Computed values

Task: estimate the DFT-PBE result for NbWMo2 (Cmm2) (ε_[100] = -3%, uniaxial).
Answer: average volume per atom 16.1 Å³ per atom

Q: What does DFT (LDA) give for ScGe2SbTe5 (P3m1)?
A: The enthalpy of formation is -0.41 eV atom⁻¹.

Task: estimate the PBE+U result for GdLaB12 (P4/mmm).
Answer: a 4.134 angstrom and lattice parameter c 8.259 angstrom

Task: estimate the SCAN result for kalsilite (KAlSiO4) (P63).
Answer: calculated smallest valence-to-conduction band gap at the same k-point 5.256 eV

Q: What does DFT (LDA) give for BaTiO3 (Amm2)?
A: The largest O–ligand distance in the first coordination shell is 2.093 angstrom.

Q: What does MACE-MPA-0 (machine-learned potential) give for In2GaSb3 (P3m1) ((0001) in-plane biaxial strain of +3%)?
A: The ΔE vs. the undeformed cell is 15.93 meV atom⁻¹ and the average in-plane stress (tensile positive) is 2.385 GPa.

Task: estimate the GW (G₀W₀@PBE) result for Mg2ZnO3 (P-3m1) ((0001) in-plane biaxial strain of -1.6%).
Answer: calculated smallest valence-to-conduction band gap at the same k-point 5.297 eV

Task: estimate the DFT-PBE result for BN (F-43m) (+3% biaxial strain in the (111) plane).
Answer: average volume per atom 6.3 Å³ per atom
Measurements on unstrained BN (F-43m) find a volume of 5.91 Å³/atom (diffraction).

Q: What does GFN1-xTB (tight binding) give for ordered GaP0.5As0.5 (P3m1) (in the In2PAs lattice)?
A: The lowest q = 0 optical phonon frequency ν_opt (minus sign if imaginary) is 66.10 cm⁻¹.

Q: What does PET-OMat-S (machine-learned potential) give for FePtPdNi (Cmmm) ((001) in-plane biaxial strain of +0.75%)?
A: The average volume per atom is 13.8 Å³ per atom.

Q: What does rSCAN give for TiTlAlAs2 (P-4m2)?
A: The calculated band gap is 0.00 eV.

Q: What does DFT-PBEsol give for ZrO2 (P4_2/nmc) (ε_[100] = +0.8%, uniaxial)?
A: The ΔE vs. the undeformed cell is 0.469 meV atom⁻¹ and the axial stress under uniaxial loading (tensile positive) is 1.861 GPa.

Q: What does DFT-PBEsol give for GaAl3P3As (R3m) (ε_[0001] = +1%, uniaxial)?
A: The CBM effective mass is 0.33 mₑ.

Q: What does PET-OMAD-S (machine-learned potential) give for a sheet of CuSnO2 (+1.5% biaxial strain in its plane)?
A: The ΔE vs. the undeformed cell is 5.170 meV atom⁻¹ and the mean in-plane 2D stress (positive = tensile) is 1.484 N/m.

Q: What does DFT (r2SCAN) give for Bi2ScAlO6 (P4/mmm)?
A: The enthalpy of formation is -2.17 eV atom⁻¹.

Task: estimate the MACE-MPA-0 (machine-learned potential) result for K3Ru2OBr10 (I4/mmm).
Answer: average volume per atom 32.8 Å³ per atom

Q: What does MACE-MPA-0 (machine-learned potential) give for ordered Mg0.5Zn0.5O (P3m1)?
A: The average volume per atom is 12.3 Å³ per atom.

Q: What does DFT-PBE give for Fe4Co2PtNi (C2/m)?
A: The total magnetic moment per atom is 1.85 μ_B/atom.

Task: estimate the PET-OMat-S (machine-learned potential) result for Ta3NbV2N6 (P321) ((0001) in-plane biaxial strain of -0.8%).
Answer: ΔE vs. the undeformed cell 2.610 meV atom⁻¹ and average in-plane stress (tensile positive) -4.955 GPa

Task: estimate the rVV10 result for WRe3S2Se6 (P3m1).
Answer: enthalpy of formation -0.22 eV atom⁻¹

Q: What does DFT-PBE give for hcp Cu ((0001) in-plane biaxial strain of -2%)?
A: The lowest q = 0 optical phonon frequency ν_opt (minus sign if imaginary) is 95.47 cm⁻¹.

Q: What does MACE-MPA-0 (machine-learned potential) give for LiCdPO4 (I-4)?
A: The c44 is 28.12 GPa, the ν (Hill average) is 0.324, the polycrystalline longitudinal sound velocity is 4.796 km s⁻¹, the vt (polycrystal) is 2.446 km s⁻¹ and the Debye characteristic temperature from elastic data is 340.0 K.

Q: What does DFT-PBE give for Ti2V6C5 (R-3m)?
A: The enthalpy of formation is -0.55 eV atom⁻¹.

Q: What does revTPSS give for Sr2Fe2OS2F2 (I4/mmm) (uniaxially strained by +2% along [100], zero transverse strain)?
A: The total magnetic moment per atom is 0.89 μ_B/atom.

Q: What does DFT-PBEsol give for SnMgSiGeN4 (Cm) ((001) in-plane biaxial strain of -1%) (remark: doubtful)?
A: The harmonic mean of the directional hole effective masses is 0.601 mₑ.

Task: estimate the DFT-PBEsol result for HfZrTi2N4 (Pmmm) ((010) in-plane biaxial strain of +0.8%).
Answer: a 3.133 angstrom, cell length b 4.365 angstrom, lattice parameter c 6.270 angstrom, crystallographic density Dx 8.161 g/cm3, average nearest-neighbour interatomic distance 2.183 angstrom and shortest Zr nearest-neighbour distance 2.182 angstrom

Q: What does HSE06@PBE give for ordered CdTe0.5Se0.5 (Cm) (uniaxially strained by +3% along [010], zero transverse strain)?
A: The calculated band gap is 1.07 eV.

Q: What does BLYP give for Nb4AsP3 (C2) (+2% uniaxial strain along [010])?
A: The calculated band gap is 0.00 eV.

Task: estimate the MACE-MPA-0 (machine-learned potential) result for LiCrRu2 (Fm-3m).
Answer: bulk modulus B0 161 GPa

Q: What does DFT-PBE give for Pt2AgCu5 (Cmmm) ((010) in-plane biaxial strain of -0.75%)?
A: The ΔE vs. the undeformed cell is 0.592 meV atom⁻¹ and the average in-plane stress (tensile positive) is -0.875 GPa.

Task: estimate the DFT-PBEsol result for a sheet of SnGeSe4.
Answer: electron affinity χ 5.52 eV

Q: What does DFT-PBE give for Au2BiSbS4 (Cc) (uniaxially strained by +1.5% along [001], zero transverse strain)?
A: The average nearest-neighbour interatomic distance is 2.396 angstrom, the shortest Bi nearest-neighbour distance is 2.540 angstrom and the largest Bi–ligand distance in the first coordination shell is 2.920 angstrom.